First-principles data

Task: estimate the PET-OMat-S (machine-learned potential) result for Ba4PBr5 [Immm].
Answer: formation enthalpy -2.06 eV per atom

Q: What does GGA-PBEsol give for AgInSnTe3Se [P1]?
A: The bulk modulus K is 28 GPa.

Task: estimate the GGA-PBEsol result for Cd3Hg2S4Te [Imm2] (+3% biaxial strain in the (100) plane) (remark: doubtful: it relaxed to a cell whose proportions differ from the given one's by over 8%).
Answer: lowest optical-branch frequency at the BZ center (negative for an imaginary mode) 19.41 cm-1

Task: estimate the HSE06+BSE result for baddeleyite-type TaNO ((010) biaxial strain, ε = +1.6%).
Answer: refractive index at 589 nm including excitonic effects 2.957

Task: estimate the GGA-PBEsol result for In2AlGaTe4 [P1].
Answer: lowest optical-branch frequency at the BZ center (negative for an imaginary mode) 19.59 cm-1

Q: What does HSE03 give for V3C2N [C2/m]?
A: The DOS within ~0.4 eV of E_F is 0.477 states/eV per atom.

Q: What does Hartree-Fock+SOC give for LiAlI4 [I-4] ((100) biaxial strain, ε = -1%)?
A: The computed minimum direct energy gap is 10.57 eV.

Q: What does GGA-PBEsol give for NbRuMo2 [Imm2]?
A: The VRH Poisson's ratio is 0.320, the longitudinal sound velocity v_l (polycrystalline) is 6.239 km/s, the polycrystalline shear wave velocity is 3.208 km/s and the θ_D^el is 430.1 K.

Task: estimate the r²SCAN result for BaFeRuO6 [P312].
Answer: computed VBM–CBM gap 0.19 eV

Task: estimate the optB86b-vdW result for TaCo2Sb2 [P-3m1].
Answer: volume per atom 20.2 Å3/atom

Q: What does r²SCAN give for MoSn2 [I4/mcm]?
A: The formation enthalpy is 0.07 eV per atom.

Task: estimate the PET-OMat-S (machine-learned potential) result for InGa3Sb4 [Pmm2].
Answer: formation enthalpy -0.12 eV per atom

Q: What does GGA-PBEsol give for KNbTe2 [P-6m2]?
A: The volume per atom is 27.3 Å3/atom.

Task: estimate the PET-OMAD-S+D3(BJ) (machine-learned potential) result for Ag2Ga2TeS3 [C2].
Answer: formation enthalpy -0.44 eV per atom

Q: What does vdW-DF2 give for 3R-WSe2?
A: The volume per atom is 23.5 Å3/atom.
Experimentally, WSe2 (P63/mmc) has a volume of 20.15 Å³/atom (diffraction).

Q: What does GGA-PBEsol give for InGaBi2 [I-42d]?
A: The volume per atom is 34.7 Å3/atom.